Simulation summary

PET-OMAD-S (machine-learned potential) run on monoclinic Cd5S3Se2 (Cm, monoclinic), +3% biaxial strain in the (001) plane finished: volume = 26.5 Å³/atom
DFT-PBEsol run on ZnSiP2 (P3m1) finished: volume = 18.9 Å³/atom
SevenNet-0 (machine-learned potential) run on tetragonal CrTaO4 (chromium(III) tantalate) (I41md, tetragonal), +2% biaxial strain in the (001) plane finished: volume = 11.6 Å³/atom
AM05 run on Ti3Co3GeSi2 (P-6) finished: volume = 12.8 Å³/atom
GFN1-xTB (tight binding) run on rhombohedral AlIn3N4 (R3m, rhombohedral) finished: volume = 16.1 Å³/atom
DFT-PBEsol run on orthorhombic AlCuNb2 (Pmmm, orthorhombic) finished: volume = 15.5 Å³/atom
DFT-r2SCAN run on tetragonal Hg5Se4Te (I-4m2, tetragonal), -2% uniaxial strain along [001] finished: volume = 30.7 Å³/atom
DFT-PBE run on Sc4In3N7 (R-3m) finished: volume = 12.1 Å³/atom
DFT-PBEsol run on orthorhombic AlGa2N3 (Imm2, orthorhombic) finished: volume = 11.1 Å³/atom
PBE+U run on CsAg3Co4F12 (Amm2) finished: volume = 13.8 Å³/atom
PET-OMAD-S+D3(BJ) (machine-learned potential) run on low quartz (silicon(IV) oxide), +2% biaxial strain in the (0001) plane finished: volume = 12.8 Å³/atom; vs observed: unstrained SiO2 (P3221): volume 13.03 Å³/atom (diffraction)
SCAN run on matlockite ClFPb, at 4 GPa finished: volume = 19.0 Å³/atom; vs observed: ClFPb (P4/nmm) at ambient pressure: volume 20.40 Å³/atom (diffraction)
PET-MAD-S 1.6 (machine-learned potential) run on hexagonal In3La5 (P63/mcm, hexagonal) finished: volume = 34.1 Å³/atom
rev-vdW-DF2 run on orthorhombic S3SeZn4 (Imm2, orthorhombic) finished: volume = 19.4 Å³/atom
DFT-PBE run on A15 SnV3, +0.5% biaxial strain in the (001) plane finished: volume = 15.3 Å³/atom; vs observed: unstrained SnV3 (Pm-3n): volume 15.39 Å³/atom (diffraction)
DFT-r2SCAN run on TlSbO3 (R-3) finished: volume = 14.6 Å³/atom; vs observed: TlSbO3 (P6322): volume 17.40 Å³/atom (diffraction)
PET-OMat-S (machine-learned potential) run on LaCuGe (P63/mmc) finished: volume = 22.0 Å³/atom
DFT-PBE run on rhombohedral AgCrSe2 (silver chromium diselenide) (R-3m, rhombohedral) finished: volume = 20.1 Å³/atom; vs observed: AgCrSe2 (R3m): volume 20.74 Å³/atom (300 K, diffraction)
PET-OMAD-S (machine-learned potential) run on fluorite-type lutetium dihydride, +0.75% biaxial strain in the (110) plane finished: volume = 10.3 Å³/atom; vs observed: unstrained LuH2 (Fm-3m): volume 10.62 Å³/atom (diffraction)
DFT-PBE run on CuAu-ordered AlAs2Ga, -2% biaxial strain in the (001) plane finished: volume = 23.1 Å³/atom
DFT-r2SCAN run on orthorhombic Ge2Si2TaTi (F222, orthorhombic), -0.75% uniaxial strain along [100] finished: volume = 15.0 Å³/atom
DFT-PBE run on TaMoN2 (P-6m2) finished: volume = 10.5 Å³/atom
DFT-PBE run on B2 CoFe finished: volume = 11.5 Å³/atom; vs observed: volume 11.66 Å³/atom (diffraction)
AM05 run on orthorhombic AsGaInP (Pmm2, orthorhombic), +2.4% uniaxial strain along [010] finished: volume = 24.7 Å³/atom